DFT results

rock-salt ZrN | MACE-MPA-0 (machine-learned potential) | shear modulus (Hill average) 127.1 GPa | Young's modulus (Hill average) 326.0 GPa | elastic constant C11 482.6 GPa | elastic constant C12 133.6 GPa | elastic constant C44 102.5 GPa | Poisson's ratio (Hill average) 0.283; vs measured: shear modulus = 157 GPa (cubic rocksalt), Young's modulus = 510 GPa (fcc), C11 = 471 GPa (rock salt), C12 = 88 GPa (295 K, neutron scattering), C44 = 138 GPa (rock salt), Poisson's ratio = 0.25